{"compound": "ordered Si0.5Ge2.5N4", "space_group": "Pm, No. 6", "method": "HSE06@PBE", "calculated minimum direct band gap [eV]": 4.041}
{"compound": "ordered Mg0.75Zn0.25O", "space_group": "Pm-3m, No. 221", "method": "HSE03", "calculated minimum direct band gap [eV]": 5.005}
{"compound": "GaAl2P3", "space_group": "Cmc21, No. 36", "system": "Cmc21 order with 44% unlike pairs", "method": "MS2", "calculated minimum direct band gap [eV]": 2.280}
{"compound": "MgCdHgSe3", "space_group": "P3m1", "method": "r2SCAN+SOC", "calculated minimum direct band gap [eV]": 0.570}
{"compound": "Ge8SSe4Te3", "space_group": "Pm, No. 6", "method": "DFT (LDA)", "calculated minimum direct band gap [eV]": 0.482}
{"compound": "cubic perovskite lanthanum aluminum oxide", "system": "-1% biaxial strain in the (111) plane", "method": "GW (G₀W₀@PBE)", "calculated minimum direct band gap [eV]": 4.936, "measured": "unstrained LaAlO3 (perovskite, R-3c): band gap = 5.6 eV"}
{"compound": "ZnSnO3", "space_group": "C2/m", "system": "-0.8% biaxial strain in the (100) plane", "method": "PBE0@PBE", "calculated minimum direct band gap [eV]": 3.113, "measured": "unstrained ZnSnO3 (R-3): band gap = 3.7 eV (powder, optical absorption)"}
{"compound": "ordered In0.5Al1.5O3", "space_group": "R32, No. 155", "system": "-1% biaxial strain in the (0001) plane", "method": "DFT-PBE", "calculated minimum direct band gap [eV]": 3.893}
{"compound": "B1 silver(I) bromide", "method": "hybrid DFT (HSE06)", "calculated minimum direct band gap [eV]": 3.989, "measured": "AgBr (phase not stated): smallest direct gap = 4.44 eV (4.2 K, exciton peak plus binding energy, optical absorption)"}
{"compound": "CdZnSSe", "space_group": "Pmm2", "system": "-1.6% uniaxial strain along [001]", "method": "MS2", "calculated minimum direct band gap [eV]": 1.246, "measured": "Cd0.5Zn0.5S0.5Se0.5 (wurtzite, P63mc): band gap = 2.43 eV (film, 300 K, optical transmission)"}
{"compound": "tungstic oxide", "space_group": "P4/nmm, No. 129", "system": "-0.5% biaxial strain in the (100) plane", "method": "PBE0@PBE", "calculated minimum direct band gap [eV]": 2.835, "measured": "unstrained WO3 (P21/c): smallest direct gap = 3.5 eV (direct optical gap, photoelectrochemical)"}
{"compound": "CaB2I8", "space_group": "P-3m1, No. 164", "method": "HSE06@PBE", "calculated minimum direct band gap [eV]": 2.413}
{"compound": "YLuO3", "space_group": "P63/mmc", "method": "DFT (r2SCAN)", "calculated minimum direct band gap [eV]": 3.687}
{"compound": "Cs4CdPb3Br12", "space_group": "Im-3m, No. 229", "method": "DFT (r2SCAN)", "calculated minimum direct band gap [eV]": 2.833}
{"compound": "AlTaO4", "space_group": "I-4m2", "method": "hybrid DFT (HSE06)", "calculated minimum direct band gap [eV]": 3.949}
{"compound": "PbMgI4", "space_group": "R-3m", "method": "GW (G₀W₀@PBEsol)", "calculated minimum direct band gap [eV]": 2.550}